Calculated properties

Formula & Space group & Functional & Result & measured \\
\hline
SiGe7 & P-4m2 & r2SCAN & wavenumber of the lowest-lying optical phonon at the Brillouin zone centre (negative if imaginary) 74.93 cm⁻¹ & - \\
BiTe & Fm-3m & TM & volume 32.8 Å³/atom & volume 33.85 Å³/atom (diffraction) \\